Simulation summary

1. YTh3As4 (Pm-3m): r2SCAN net spin moment 0.00 μB/atom
2. Pd8Cu2In (C2/m): r2SCAN E_f -0.22 eV per atom
3. Pt2TiSi (Cmcm), (112) surface, slab: large: RPBE E_ads(F) from RPBE -1.476 eV
4. (100)-oriented Ni2Co3O8 surface (C2/m): r2SCAN surface energy σ 1.05 J/m^2
5. Zn2SeS (P3m1): HSE06 theoretical band gap 2.71 eV
6. Mn2Ni (Immm): r2SCAN ρ_calc 7.14 g cm⁻³, E_hull (compound itself excluded from the hull) 2 meV/atom, cohesion energy 3.90 eV per atom, DOS at the Fermi level 0.53 per eV per atom
7. Zr4TaAl3 (I4/mcm), (112) surface: PBEsol vacuum work function 4.05 eV
8. SrCaMgWO6 (Pc): a hybrid's calculation of manganese's light (HSE06 ΔSCF on r2SCAN+U's structure, scaled to measurement) (remark: relaxed in a mixed state, so perhaps too high) luminescence energy of divalent manganese 1.466 eV
9. (001)-oriented Ac4Pt3Te surface (Amm2): r2SCAN surface energy σ 0.50 J/m^2
10. ZnInAsSe (R3m), neutral Se vacancy (V_Se), selenium-rich environment: r2SCAN+rVV10 formation enthalpy 3.27 eV
11. MgHfO3 (R-3): r2SCAN EST (hole) 0.81 eV, depth of the in-gap state of the self-trapped hole 2.12 eV, depth of the small hole polaron state localised on oxygen 2.12 eV
12. delta-AuSn (P63/mmc): r2SCAN r²SCAN ΔE_ads(H) 0.25 eV, r²SCAN ΔE_ads(S) -0.31 eV, r2SCAN adsorption energy of H relative to that of S 0.56 eV
13. stannite Cu2ZnSiTe4 (I-42m): r2SCAN clamped-ion permittivity ε∞ computed with the r2SCAN functional 11.14
14. Ca2RuO4 (Pbca): r2SCAN maximum atomic magnetic moment μ_max 1.10 Bohr magnetons, magnetisation μ0M 0.00 T, energy gain of the FM state over the most stable alternative spin configuration -2 meV per magnetic atom; vs experimental value: ordered moment = 1.3 μB (for Ru, by neutron diffraction, on a powder)
15. Pt12Si5 (P4/n): r2SCAN elongation of the Wulff shape 1.09, equilibrium crystal shape (ECS) flatness 1, percentage of total facet area from the dominant form in the equilibrium morphology 41 %, area-averaged γ of the equilibrium crystal shape (ECS) 1.48 J/m^2, ΔEf (5 nm particle) -0.436 eV per atom, sphericity of the Wulff shape 0.94
16. Ca3Co(CN)3 (P6_3/m): r2SCAN net spin moment 0.00 μB/atom
17. Cu8GeS6 (Pmn2_1): r2SCAN+rVV10 E_f -0.25 eV per atom; vs experimental value: formation enthalpy = -433.2 kJ/mol (EMF with Cu4RbCl3I2 solid electrolyte)
18. (011)-oriented TaPt3 surface (Pmmn): r2SCAN vacuum work function 5.26 eV
19. ErPdPb (P-62m): r2SCAN bulk modulus K 96 GPa
20. Zr15MnSi16 (C2): LDA bulk modulus K 154 GPa
21. Pd2Zn5 (C2/c): r2SCAN E_f -0.38 eV per atom
22. CaSnO3 (Pnma): r2SCAN atomic volume 12.4 Å3/atom; vs experimental value: volume = 12.42 Å³/atom (diffraction)
23. Fe2Pt3 (Fdd2): r2SCAN E_f -0.24 eV per atom
24. CuGa3As2Te2 (P-4m2): HSE06 with spin-orbit coupling where it matters, at 300 K valence-band DOS effective mass md* from HSE06 0.28 m_e